DFT results

* ordered Sn0.5Si0.5C [P-4m2, #115]: revPBE volume per atom 13.4 A^3/atom
* AlBiO3 [P4mm, #99]: GGA-PBEsol volume per atom 11.7 A^3/atom
* Cd2ClP3 [C2/c, #15]: GGA-PBEsol volume per atom 22.0 A^3/atom; vs expt.: Cd2ClP3 (Cc): volume = 22.13 Å³/atom (diffraction)
* Mn2V2O7 (manganese pyrovanadate) [C2/m, #12]: GGA-PBEsol (remark: doubtful: this method may have relaxed the cell to another structure than the given one) volume per atom 12.0 A^3/atom; vs expt.: volume = 12.85 Å³/atom (diffraction)
* InN4Y3 [Pm-3m, #221]: r²SCAN volume per atom 14.3 A^3/atom
* AlGaO3 [Cm, #8]: GGA-PBE volume per atom 10.3 A^3/atom
* MoS4V [P-1, #2]: rVV10 volume per atom 18.0 A^3/atom
* ordered Sn0.25Ge0.25Si0.5O2 [Pm, #6]: MACE-MPA-0+D3(BJ) (machine-learned potential) volume per atom 9.4 A^3/atom
* GaAlSb2 [Cm]: GGA-PBEsol volume per atom 29.0 A^3/atom
* S2Sb2Te [C2/m, #12]: r²SCAN+rVV10 volume per atom 27.0 A^3/atom
* ordered WS0.75SeTe0.25 [Cm, #8]: LDA volume per atom 19.5 A^3/atom
* AlMgO8Sc3Zn [R3m, #160]: GGA-PBEsol volume per atom 11.3 A^3/atom